Simulation summary

r2SCAN run on Ba3ZrSn2O9 (P-3m1, trigonal) finished: ΔH_f = -2.86 eV per atom
PBE+D3(BJ) run on Sc2Sb2Se3Te3 (R3m, rhombohedral) finished: crystallographic density D_x = 5.878 g cm⁻³, average distance from each atom to its closest neighbor = 2.827 Å, length of lattice vector a = 4.017 Å, length of lattice vector c = 57.81 Å, average of the 6 shortest interatomic distances from the Sc site = 2.782 Å
PBEsol run on L10 PdPt finished: lowest ω_opt(Γ) (< 0 if imaginary) = 151.6 cm^-1
HSEsol run on ZrGeO4 (I-4m2, tetragonal), under biaxial strain of +4.5% in the (110) plane, other dimensions fixed finished: calculated band gap E_g = 4.11 eV
PBE run on CdZnSSe (P3m1, trigonal) (remark: without LO-TO splitting) finished: highest Γ-point phonon frequency = 264 cm^-1
PBE run on CoNi4Si10 (R-3m, rhombohedral), uniaxial strain ε = -0.75% along [0001] finished: density of states within about 0.4 eV of the Fermi energy = 0.237 states/eV per atom, E(ε) − E(0) = 0.539 meV/atom, uniaxial stress σ (positive in tension) = -1.768 GPa
PBEsol run on TaTe4 (P4/mcc, tetragonal) finished: cell volume per atom = 28.5 Å³/atom; vs experiment: TaTe4 (P4cc): volume = 28.89 Å³/atom (diffraction)
PBEsol run on Pd finished: crystallographic density D_x = 12.12 g cm⁻³, average distance from each atom to its closest neighbor = 2.742 Å, length of lattice vector a = 3.878 Å, average of the 12 shortest interatomic distances from the Pd site = 2.742 Å; vs experiment: density = 12 g/cm³ (cubic, 293 K), a = 3.891 Å